Calculated properties

Ge substituting for P (site 3 of 4) in In5P4As (space group Cm) (1 in 12) was studied in DFT (r2SCAN) (remark: doubtful), where its energy of substitution equals 1.53 eV.

Within DFT (LDA), ordered Sc0.6In0.2Ga0.2N (space group R3m) is found to have an average volume per atom of 10.8 Å³/atom.

Sn substituting for Nb (Sn(Nb)) (next to 3 C and 3 N) in Hf4Nb2CN5 (space group P3m1) (16.7% Sn substitution) was studied in DFT (PBEsol), where its electronic density of states near the Fermi level (within about 0.4 eV) equals 0.292 states/eV per atom.

KCl (space group Pm-3m) was studied in DFT (PBE), where its theoretical energy gap equals 5.56 eV. As measured, KCl (Fm-3m) has an optical gap of 7.8 eV (lowest absorption peak).

A neutral S-on-W antisite in WMoS2Se2 (space group P3m1) (24-atom cell) was studied in PBE+D3(BJ) (remark: doubtful: the moment doesn't fit the electron count, so bands are partly filled on this k-mesh), where its theoretical electronic gap between occupied and empty levels equals 0.000 eV and its theoretical width of the largest electronic gap close to E_F equals 0.359 eV. Experimentally, WMoS2Se2 (alloy, P63/mmc) has an optical gap of 1.74 eV (nanostructure, UV-Vis absorbance).

Within DFT (PBE), PdIr(10-11) (space group R-3m) (slab thickness = 9.4 Å) (remark: doubtful: it includes the strain energy of another functional's geometry) is found to have a γ_surf of 1.89 J/m2.

Within DFT (PBEsol), the neutral W vacancy (V(W)) in tetragonal SrWO4 (supercell size: 24 atoms) is found to have a theoretical width of the largest electronic gap close to E_F of 1.495 eV and a theoretical electronic gap between occupied and empty levels of 1.495 eV.

Mo3SiC4 (space group P-43m) was studied in PET-OMat-S (machine-learned potential), where its Hill-averaged shear modulus G_H equals 44.19 GPa, its modulus of elasticity (Hill average) equals 124.2 GPa, its maximum zone-centre phonon frequency ω_max of the modelled cell equals 687.4 cm⁻¹, its alloy formation enthalpy from the F-43m parent compounds SiC and MoC equals 186.3 meV/atom, its Voigt-Reuss-Hill Poisson ratio ν_VRH equals 0.405 and its longitudinal sound speed in the polycrystalline material equals 6.715 km/s.